Crystal, Space group, Method, Volume [Å³/atom], experiment
rubidium calcium vanadium fluoride Rb2CaVF6, Fm-3m, r²SCAN+U, 16.0, -
intermetallic V4MoFe3, Pmmm, r2SCAN meta-GGA, 13.1, -
copper gallium germanide Cu8GaGe2, Immm, r2SCAN meta-GGA, 12.9, -
barium cadmium neptunium oxide Ba2CdNpO6, P21/c, r²SCAN+U, 15.9, -
tantalum silicide TaSi, P213, r2SCAN meta-GGA, 15.8, -
LiAlB2O5, C2/c, r2SCAN meta-GGA, 11.2, -
intermetallic Sr2In3Sn, Cm, r2SCAN meta-GGA, 30.3, -
Mn2OF3, Pnma, r²SCAN+U, 13.1, -
SrCe2PN5, I4/mcm, r2SCAN meta-GGA, 13.4, -
Pd7CuAg4, P-3m1, r2SCAN meta-GGA, 15.3, -
lithium praseodymium antimonide Li3PrSb2, P-3m1, r2SCAN meta-GGA, 22.7, -
Sn2PTe, R-3m, r²SCAN+rVV10, 25.8, -
Ba8CoTi3Si8O32, P4, r²SCAN+U, 14.7, -
rubidium gadolinium selenide RbGdSe2, P63/mmc, r²SCAN+rVV10, 30.7, "RbGdSe2 (R-3m): volume = 30.84 Å³/atom (153 K, diffraction)"
PrYCl3, C2/m, r²SCAN+rVV10, 27.4, -
intermetallic Sc10PdAg3, P63/mmc, r2SCAN meta-GGA, 21.8, -
C14H22O8P2S2, P-1, r²SCAN+rVV10, 9.5, "volume = 10.15 Å³/atom (295 K, diffraction)"
scandium titanium zinc nitride ScTi2ZnN, P4/mmm, r2SCAN meta-GGA, 14.7, -
cadmium platinum plutonium oxide Cd2PtPuO6, C2/m, r²SCAN+U, 14.4, -
sodium lanthanum neptunium sulfide Na2LaNpS4, P2/m, r2SCAN meta-GGA, 24.9, -
LaTaN2S, P4mm, r2SCAN meta-GGA, 18.0, -
BiCdO2F, P21/m, r²SCAN+rVV10, 15.8, -
intermetallic Ta7Nb9, Pm-3m, r2SCAN meta-GGA, 18.1, -
titanium niobium germanide Ti5Nb5Ge6, Amm2, r2SCAN meta-GGA, 16.3, -
niobium tungsten silicide NbWSi4, C2/m, r2SCAN meta-GGA, 14.0, -
Sr3Pt7Sn2, R-3m, r2SCAN meta-GGA, 20.6, -
cesium silver chloride CsAg4Cl7, Immm, r²SCAN+rVV10, 24.5, -
C15H13FN2O, C2, r²SCAN+rVV10, 9.4, -
scandium tungsten hydride Sc2WH6, Fm-3m, r2SCAN meta-GGA, 8.7, -
NiV2(PO4)3, P-1, r²SCAN+U, 11.8, -
magnesium chromium oxide MgCr3O9, Cc, r²SCAN+U, 15.3, -
Li5CuF8, R-3m, r2SCAN meta-GGA, 9.7, -